Calculated properties

Calculations on BaSrW2O8 in I-4, No. 82 with PBE (remark: doubtful: it includes the strain energy of another functional's geometry) yield an energy of formation of -2.65 eV per atom.

Calculations on Fe5Co3Pd2 in P4/mmm, No. 123 with PET-OMat-S (machine-learned potential) yield a bulk modulus of 168 GPa.

With r2SCAN, we obtain for In4Al2As5Sb in Cm, No. 8 (ε_biax = +1% in the (100) plane) a longest distance from As to its first shell of neighbours of 2.679 Å and a strain normal to the (100) plane of -0.624 %.

With GW (G0W0@PBEsol), we obtain for ordered InSe0.5S0.5 in P-6m2, No. 187 (-1.5% [11-20] uniaxial strain) a calculated smallest direct gap of 1.155 eV.

With PBE, we obtain for Ca3WO6 (tricalcium tungstate) in P2_1/c, No. 14 (ε_biax = +0.8% in the (001) plane) a lattice constant a of 5.627 Å, a lattice constant b of 5.912 Å, a lattice constant c of 9.779 Å, a density of 4.968 g/cm³, a mean distance to the nearest neighbour of 2.063 Å and a shortest distance from O to its first shell of neighbours of 1.940 Å. Experimentally, Ca3WO6 (P21/c) has a = 5.54, b = 5.79 Å (powder XRD, on the paper's own axes).

Calculations on MgCd2ZnTe4 in I-4 (-0.5% biaxial strain in the (001) plane) with PBE yield a lattice constant a of 6.447 Å, a lattice constant c of 13.04 Å, a density of 5.057 g/cm³, a mean distance to the nearest neighbour of 2.744 Å, a shortest distance from Mg to its first shell of neighbours of 2.807 Å and a longest distance from Mg to its first shell of neighbours of 2.807 Å.

Calculations on CuTlO2 in R-3m (on the lattice of NaTlO2) with PBE yield a mean Fermi velocity of 2.076 10⁵ m/s and a largest spin moment on one atom of 0.064 μB.

With PBEsol, we obtain for TaNbO5 in Pmm2 a calculated smallest direct gap of 2.166 eV.